First-principles data

Cd3IrO6 [P21/c] was studied in DFT-r2SCAN, where its volume per atom equals 12.4 Å^3/atom.

Within r2SCAN+rVV10, tetragonal NaIn2Bi [I4/mmm, #139] is found to have a K0 of 37 GPa.

Within DFT-r2SCAN, a (10-10)-oriented surface of hexagonal FeRu [P63/mmc, #194] is found to have an electron work function of 4.72 eV.

Within r2SCAN+U, triclinic La3TiO6 [P1, #1] is found to have a density ρ of 6.45 g cm⁻³ and a formation energy with respect to competing phases of 54 meV per atom.

cubic W7Mo8Co [Pm-3m, #221] was studied in DFT-r2SCAN, where its shear modulus μ equals 134 GPa and its Young's modulus equals 347 GPa.

trigonal La4AsO2 [P-3, #147] was studied in r2SCAN+rVV10, where its formation energy equals -2.26 eV atom⁻¹.

Within DFT-r2SCAN, cubic MnRu3 [Pm-3m, #221] is found to have a shear modulus μ of 133 GPa and a Young's modulus of 331 GPa.

Within r2SCAN+rVV10, triclinic GdBi3O6 [P-1, #2] is found to have a density ρ of 9.21 g cm⁻³, a formation energy with respect to competing phases of 44 meV per atom and a cohesive energy per atom of 4.83 eV atom⁻¹.

hexagonal AlNb3O6 [P-62m, #189] was studied in DFT-r2SCAN, where its magnetic moment per atom equals 0.00 μB/atom.

Li3B4O6N [Cc] was studied in DFT-r2SCAN, where its calculated band-gap energy equals 8.35 eV.

cubic Ga8As7N [F-43m, #216] was studied in G₀W₀@HSE06 with spin-orbit coupling, where its E_inv (G0W0, negative for inverted bands) equals -0.62 eV, its class margin from G₀W₀ quasiparticle energies equals 0.34 eV and its persistent inversion energy in the single-shot GW approximation equals -0.34 eV.

ZrO2 [P63/mmc] was studied in DFT-r2SCAN, where its formation energy equals -3.17 eV atom⁻¹. When ZrO2 (monoclinic, P21/c) is measured, the formation enthalpy is -258.5 kcal/mol, or -3.737 eV/atom (298 K).

Within DFT-r2SCAN, c-Hf3N4 (spin polarization neglected) is found to have a volume per atom of 10.8 Å^3/atom. As measured, Hf3N4 (I-43d) has a volume of 10.75 Å³/atom (diffraction).

monoclinic Cu4MgO5 [C2/c, #15] was studied in r2SCANh, where its magnetic moment per atom equals 0.00 μB/atom.

Within r2SCAN+rVV10, monoclinic CuSeS3 [C2, #5] is found to have a density ρ of 3.42 g cm⁻³, a formation energy with respect to competing phases of 157 meV per atom and a cohesive energy per atom of 3.18 eV atom⁻¹.

Within DFT-r2SCAN, a (100)-oriented surface of tetragonal Ca4IrAlSi2 [I4/mcm, #140] is found to have a surface energy of 0.94 J m-2.

tetragonal Mn2CoGe [I-4m2, #119] was studied in DFT-r2SCAN, where its magnetic moment per atom equals 0.25 μB/atom. Measurements on Mn2CoGe (F-43m) find a saturation moment per atom of 0.7475 μB (polycrystal, 5 K, SQUID).

Within DFT-r2SCAN, the (011) surface of SrF2 [Pnma] is found to have a surface energy of 0.61 J m-2. Experimentally, SrF2 (fluorite, Fm-3m) has a surface energy of 0.356 J/m² (controlled cleavage).

Within r2SCAN+U, orthorhombic MnO [Pca21, #29] is found to have a formation energy of -1.95 eV atom⁻¹. As measured, MnO (Fm-3m) has a formation enthalpy of -384.9 kJ/mol (298 K).

tetragonal Mn2Co4AlSi [P4/mmm, #123] was studied in DFT-r2SCAN, where its shear modulus μ equals 129 GPa and its Young's modulus equals 322 GPa.

Within DFT-r2SCAN, rhombohedral Pt3C [R-3m, #166] is found to have a formation energy of 0.17 eV atom⁻¹.

orthorhombic W9C [Amm2, #38] was studied in DFT-r2SCAN, where its density ρ equals 18.60 g cm⁻³, its formation energy with respect to competing phases equals 93 meV per atom, its cohesive energy per atom equals 7.88 eV atom⁻¹ and its electronic density of states at the Fermi level N(EF) equals 0.36 per eV per atom.

Zr3Ni4Bi4 [P-43m] was studied in DFT-r2SCAN, where its volume per atom equals 21.5 Å^3/atom.

orthorhombic Sr2FeAuS4 [Cmc21, #36] was studied in DFT-r2SCAN, where its maximum local moment m_max equals 3.59 μ_B, its magnetization equals 0.00 T and its energy by which FM order is favored over the best competing order equals -197 meV per magnetic atom.

suolunite (Ca2Si2O5(OH)2·H2O) was studied in DFT-r2SCAN, where its magnetic moment per atom equals 0.00 μB/atom.

tetragonal CrNb6O4 [I4mm, #107] was studied in DFT-r2SCAN, where its volume per atom equals 13.2 Å^3/atom.

CaTiAs2 [P4/nmm] was studied in DFT-r2SCAN, where its volume per atom equals 24.8 Å^3/atom.

monoclinic Sc4As2S3 [P21/m, #11] was studied in r2SCAN+rVV10, where its formation energy equals -1.90 eV atom⁻¹.

Sn8SeS7 [R3] was studied in r2SCAN+rVV10, where its density ρ equals 4.95 g cm⁻³, its formation energy with respect to competing phases equals 54 meV per atom and its cohesive energy per atom equals 3.71 eV atom⁻¹.

tetragonal AlPO4 [I41, #80] was studied in DFT-r2SCAN, where its optical dielectric constant calculated with r2SCAN equals 2.26. As measured, AlPO4 (P3221) has an electronic permittivity of 2.32 (in the basal plane, optical value quoted from Weber's handbook).

Within DFT-r2SCAN, ZrCo3Rh4 [I4/mmm] is found to have a magnetic moment per atom of 0.99 μB/atom.

Within r2SCAN+rVV10, monoclinic Bi4As2S3 [C2/m, #12] is found to have a volume per atom of 27.4 Å^3/atom.